PBE+D4 gives the (0001) surface plane of gray antimony (Sb) (18.4 Å film) (remark: doubtful: it includes the strain energy of another functional's geometry) a surface energy γ of 0.39 J/m².

DFT (PBE) gives the (112̄0) surface plane of MnCoSeTe in P3m1, no. 156 (8.0 Å film) (remark: doubtful) a density of states within about 0.2 eV of the Fermi energy of 0.600 states/eV per atom, a spin polarisation of the electronic states near the Fermi level of 44.43 % and a largest atomic spin magnetic moment of 3.862 μB.

r2SCAN+rVV10 gives LaMnSi₂ in Cmcm, no. 63 a density of states within about 0.2 eV of the Fermi energy of 0.308 states/eV per atom, a spin polarisation of the electronic states near the Fermi level of -3.16 % and a largest atomic spin magnetic moment of 2.238 μB. In experiments on it, the ordered moment is 2.07 μB (for Mn, 2 K, neutron powder diffraction).

MACE-MPA-0 (machine-learned potential) predicts that the neutral Cs vacancy in ordered Cs₀.₅K₀.₅HF₂ in I422, no. 97 (under -1.5% of biaxial strain in the (001) plane, 32-atom cell, from the pure elements) has a defect formation enthalpy ΔHf of 4.33 eV.

DFT (PBEsol) gives the (110) surface plane of Fe₃PtPd₂ in P4/mmm, no. 123 (3.8 Å film) a density of states within about 0.2 eV of the Fermi energy of 1.046 states/eV per atom, a spin polarisation of the electronic states near the Fermi level of -72.43 % and a largest atomic spin magnetic moment of 3.240 μB.

HSE06@PBE gives a Si substitutional on Ge in rutile germanium(IV) oxide in P4₂/mnm, no. 136 (1 in 8) a theoretical widest DOS gap near the Fermi level EF of 3.336 eV and a theoretical gap between the highest occupied and lowest unoccupied levels of 3.336 eV. Experiment gives undoped GeO2 (rutile, P42/mnm) a band gap of 4.68 eV.

WC gives the (010) surface of TaNb2C3 in Immm (8.9 Å film) (remark: doubtful) a density of states within about 0.2 eV of the Fermi energy of 0.305 states/eV per atom.

DFT (PBE) gives a P substitutional on C (next to 6 Ti) in NbTi₃C₄ in R3̄m, no. 166 (1 in 16) a substitutional energy of 0.88 eV.